Calculated properties

Task: estimate the GGA-PBE result for hexagonal CrGa2 (space group P6/mmm, hexagonal).
Answer: largest atomic moment 2.94 μB, magnetisation 0.00 T, size of the spin polarisation at Fermi level 0.0 % and lead of parallel spins over the best other order -163 meV per magnetic atom

Task: estimate the r²SCAN+rVV10 result for tetragonal Rb2TlNbSe4 (space group I-42m, tetragonal).
Answer: formation energy -1.10 eV/atom

Task: estimate the r²SCAN+rVV10 with independent particles and HSE06's gap, at long wavelengths result for ZrNCl (space group R-3m) (gap: HSE06, wavelength: 589, thickness: 500).
Answer: long-wave refractive index by independent particles 2.31 and long-wave birefringence by independent particles 0.117

Task: estimate the HSE result for orthorhombic Ba2BiH (space group Pnma, orthorhombic).
Answer: computed band gap 1.48 eV

Q: What does HSE give for Ag3F2 (space group C2/m)?
A: The computed band gap is 2.77 eV.

Q: What does HSE give for orthorhombic BaLuCuSe3 (space group Cmcm, orthorhombic)?
A: The volume is 25.4 Å³/atom.

Task: estimate the r²SCAN+D3 result for monoclinic SbO2 (space group P2/c, monoclinic).
Answer: volume 13.0 Å³/atom
When SbO2 (Pna21) is measured, the volume is 12.90 Å³/atom (diffraction).

Task: estimate the GGA-PBE result for Heusler Au2ZrIn (space group Fm-3m).
Answer: volume 19.8 Å³/atom
When it is measured, the volume is 19.05 Å³/atom (diffraction).

Task: estimate the r²SCAN+rVV10 result for rhombohedral Pb3SiO5 (space group R3, rhombohedral).
Answer: formation energy -1.85 eV/atom

Task: estimate the rev-vdW-DF2 result for rhombohedral PtSnBr6 (space group R-3, rhombohedral).
Answer: density 5.31 g/cm³ and energy above competing phases 28 meV/atom

Q: What does r²SCAN give for rhombohedral Mn4Ni4PtZn (space group R-3m, rhombohedral)?
A: The largest atomic moment is 3.80 μB, the magnetisation is 1.76 T, the size of the spin polarisation at Fermi level is 24 % and the lead of parallel spins over the best other order is 34 meV per magnetic atom.

Task: estimate the r²SCAN result for defect chalcopyrite HgGa2S4.
Answer: volume 22.9 Å³/atom
Experimentally, it has a volume of 22.21 Å³/atom (diffraction).

Q: What does r²SCAN give for BaPd2Ag2In (space group Cmmm)?
A: The density is 8.51 g/cm³, the cohesive energy is 3.50 eV/atom and the states at Fermi level is 0.44 per eV per atom.

Task: estimate the r²SCAN+rVV10 result for trigonal FeNbTe2 (space group P3m1, trigonal).
Answer: largest atomic moment 1.85 μB, magnetisation 0.00 T, size of the spin polarisation at Fermi level 0.0 % and lead of parallel spins over the best other order -33 meV per magnetic atom

Task: estimate the HSE result for monoclinic ordered AgTe2I0.5Br0.5 (space group C2, monoclinic).
Answer: computed least direct gap 1.64 eV

Q: What does GGA-PBE give for hexagonal LaPdIn (space group P-62m, hexagonal)?
A: The density is 8.11 g/cm³, the energy above competing phases is -45 meV/atom, the cohesive energy is 4.23 eV/atom and the states at Fermi level is 0.97 per eV per atom.

Task: estimate the r²SCAN result for tetragonal MnFeN2 (space group P-4m2, tetragonal).
Answer: formation energy -0.32 eV/atom

Q: What does r²SCAN give for tetragonal Sr2Pb2SmCu3O8 (space group P4/mmm, tetragonal)?
A: The spin polarisation of a current along its best direction is 0.0 %, the largest altermagnetic splitting is 0.00 eV and the mean altermagnetic splitting is 0.000 eV.

Task: estimate the r²SCAN+rVV10 result for triclinic Ag3Au5S4 (space group P-1, triclinic).
Answer: volume 21.4 Å³/atom

Task: estimate the r²SCAN result for BaIr2Ga2 (space group I4/mmm) (no spin).
Answer: shear modulus 46 GPa and Young's modulus 114 GPa

Q: What does r²SCAN give for orthorhombic CuMnTeI (space group I212121, orthorhombic)?
A: The largest altermagnetic splitting is 0.35 eV, the mean altermagnetic splitting is 0.067 eV and the lead of the best altermagnetic order over the best other is 8.7 meV per magnetic atom.

Q: What does r²SCAN give for Tl2MgF4 (space group I4/mmm)?
A: The computed least direct gap is 4.04 eV.

Task: estimate the GGA-PBEsol result for tetragonal YScCuZn (space group P4/nmm, tetragonal).
Answer: net magnetic moment 0.00 μB/atom

Q: What does r²SCAN give for cubic Cs2AgFeCl6?
A: The spin polarisation of a current along its best direction is 0.0 %, the largest altermagnetic splitting is 0.00 eV and the mean altermagnetic splitting is 0.000 eV.

Q: What does r²SCAN give for hexagonal HfCoNi2 (space group P63/mmc, hexagonal) (remark: the magnetic order is undecided)?
A: The largest atomic moment is 1.03 μB, the magnetisation is 0.19 T, the size of the spin polarisation at Fermi level is 82 % and the lead of parallel spins over the best other order is 4 meV per magnetic atom.

Task: estimate the r²SCAN result for Ra2NdBiO6 (space group I4/m).
Answer: volume 17.3 Å³/atom

Q: What does a calculation of Eu²⁺'s light (r²SCAN+U ΔSCF and a learned potential's force constants) give for BaAl2O4 (space group P6322)?
A: The width of Eu²⁺'s emission band at 300 K is 351 meV.

Task: estimate the r²SCAN result for tetragonal Co3Be7Si2 (space group I4/mmm, tetragonal).
Answer: formation energy -0.22 eV/atom

Task: estimate the optB86b-vdW result for LuOCl (space group P4/nmm).
Answer: computed band gap 4.98 eV

Task: estimate the r²SCAN result for rhombohedral Ti2Nb7Cu (space group R-3m, rhombohedral) (remark: the magnetic order is undecided).
Answer: largest atomic moment 0.29 μB, magnetisation 0.00 T, size of the spin polarisation at Fermi level 0.0 % and lead of parallel spins over the best other order -2 meV per magnetic atom

Task: estimate the r²SCAN result for monoclinic Tl2Mn3Se4 (space group C2/m, monoclinic).
Answer: volume 26.2 Å³/atom

Q: What does r²SCAN give for rhombohedral AuScO2 (space group R-3m, rhombohedral)?
A: The volume is 13.8 Å³/atom.